According to HSE06, ScLuO3 in P3m1, no. 156 (+3.6% isotropic strain within the (0001) plane) has a computed electronic band gap of 5.21 eV.
According to PBE, TbV6In4Ge2 in P6/mmm has a volume of 17.8 Å^3/atom.
According to r2SCAN, Co2Ge in P6_3/mmc, no. 194 (under 6 GPa pressure) has a volume of 10.9 Å^3/atom.
At the PBEsol level, HfTa2Nb2C5 in P1, no. 1 (P1 site ordering) shows a volume of 11.2 Å^3/atom.
At the PBE level, Sc2Y2AlN5 in R3m, no. 160 (+2.25% isotropic strain within the (0001) plane) shows a volume of 12.7 Å^3/atom.
According to r2SCAN+rVV10, KFeHf2O6 in Amm2 (remark: not the ground state) has an orientationally averaged effective hole mass (harmonic average) of 1.822 mₑ and a maximum spin magnetic moment on a single atom of 3.683 μ_B.
According to PET-OMat-S+D3(BJ) (machine-learned potential), Al3PAs2 in P3m1, no. 156 has a formation enthalpy of -0.46 eV/atom.
According to Vashishta (force field), β-quartz SiO2 (+1.2% uniaxial deformation along [1-100]) has a volume of 13.4 Å^3/atom. Measurements on unstrained SiO2 (P6222) find a volume of 13.23 Å³/atom (diffraction).
At the PET-OMAD-S (machine-learned potential) level, GeCSe4 in Cc shows a volume of 25.1 Å^3/atom.
At the LDA level, Ba2H3NO6 in P-62m (remark: doubtful: it includes the strain energy of another functional's geometry) shows a formation enthalpy of -1.83 eV/atom.
According to SCAN, Sn2GeSiO6 in R3, no. 146 has a computed electronic band gap of 2.16 eV.
At the PET-OMat-S (machine-learned potential) level, Ti3Hf2C2N3 in R3m, no. 160 shows an elastic tensor component C44 of 170.7 GPa, a Hill-averaged Poisson ratio of 0.228, a longitudinal acoustic velocity (polycrystalline average) of 7.371 km s⁻¹, an isotropic aggregate VS of 4.377 km s⁻¹ and a Debye temperature (elastic) of 653.2 K.
According to PBEsol, BaAg2S2 in P-3m1, no. 164 (-1.5% isotropic strain within the (10-10) plane) has a computed electronic band gap of 0.81 eV.
According to LDA, InGaScAlO6 in Cm, no. 8 (+3% strain along [010], no Poisson relaxation) (remark: doubtful: it includes the strain energy of another functional's geometry) has a strain energy of 17.02 meV atom⁻¹.
At the AM05 level, Fe13Mn3 in P4/mmm, no. 123 (remark: doubtful: it includes the strain energy of another functional's geometry) shows a formation enthalpy of 0.05 eV/atom.
According to HSE06, BiSb3S6 in R3m, no. 160 has a computed electronic band gap of 0.65 eV.
At the PBE level, LuTiO2S in P4/mmm, no. 123 shows a calculated density of 6.630 g/cm^3, an average nearest-neighbor distance ⟨dNN⟩ of 2.184 Å, a cell length a of 3.851 Å, a c-axis length of 4.846 Å and a ⟨d⟩ from the Lu site to its 12 NNs of 2.971 Å.
At the PBEsol level, AlB2-type HfB2 (+1.6% strain along [0001], no Poisson relaxation) shows a DOS within ~0.2 eV of EF of 0.100 states/eV per atom, a strain energy of 3.406 meV atom⁻¹ and a tension-positive uniaxial stress of 7.189 GPa.
According to PBE, MgZnIn4O8 in F-43m (-1% biaxial strain in the (001) plane) has a volume of 13.1 Å^3/atom.
At the PBEsol level, K2TaNbO6 in Pm, no. 6 (-0.75% isotropic strain within the (001) plane) shows a cell length a of 3.974 Å, a cell length b of 3.946 Å, a c-axis length of 8.066 Å, a calculated density of 5.883 g/cm^3, an average nearest-neighbor distance ⟨dNN⟩ of 2.093 Å and a distance from potassium to the closest atom in its first coordination shell of 2.741 Å.
According to Stillinger-Weber (force field), 4H-ZnS in P6_3mc, no. 186 (-0.75% isotropic strain within the (0001) plane) has a strain energy of 0.795 meV atom⁻¹ and an average in-plane stress (σxx + σyy)/2 (tensile > 0) of -0.885 GPa.
According to PBE+D3(BJ), AlAs (remark: without LO-TO splitting) has a highest optical phonon frequency at Γ of 363 cm-1. As measured, it has a highest zone-centre phonon of 363 cm⁻¹ (zinc blende, Raman).
According to PET-OMat-S (machine-learned potential), TiWIr3Ni3 in Pmm2, no. 25 has a lowest zone-center optical phonon frequency (negative if imaginary) of 95.32 cm-1.
According to PET-MAD-S 1.6 (machine-learned potential), Hf3Nb3Al2C4 in P-3m1, no. 164 (+1.5% uniaxial deformation along [0001]) has a strain energy of 1.654 meV atom⁻¹ and a tension-positive uniaxial stress of 2.666 GPa.
According to HSE06, a two-dimensional structure of NiO2 (ε_biax = +3% in plane) (remark: doubtful: the step to a band edge, which was taken from another method's bands, may not hold here) has a computed smallest direct gap of 2.840 eV.
At the WC level, ordered Ge0.5Si0.5O2 in Cmmm, no. 65 shows a computed smallest direct gap of 3.018 eV.
According to WC, HgZn4S3Se2 in Cm, no. 8 (-1% isotropic strain within the (0001) plane) has a computed smallest direct gap of 0.149 eV.
According to rev-vdW-DF2, Ge2BiSb3Te8 in Cm, no. 8 has a formation enthalpy of -0.13 eV/atom.
At the GFN1-xTB (tight binding) level, In3Ga2BN6 in P3m1, no. 156 (under 5 GPa pressure) shows a volume of 13.0 Å^3/atom.
According to PET-MAD-S 1.6 (machine-learned potential), delafossite AgTaN2 in R-3m, no. 166 ((11-20)-plane biaxial strain: +1%, cell clamped out of plane) has a strain energy of 3.838 meV atom⁻¹ and an average in-plane stress (σxx + σyy)/2 (tensile > 0) of 4.458 GPa.
At the PBEsol level, ordered ZnS0.5Se0.5 in P3m1, no. 156 (+1% isotropic strain within the (0001) plane) shows a cell length a of 3.918 Å, a c-axis length of 25.26 Å, a calculated density of 4.783 g/cm^3, an average nearest-neighbor distance ⟨dNN⟩ of 2.364 Å, a distance from sulfur to the closest atom in its first coordination shell of 2.316 Å and a first-shell S bond distance (max.) of 2.369 Å.
At the LDA level, CdZnTi2O6 in R3, no. 146 shows a volume of 10.7 Å^3/atom.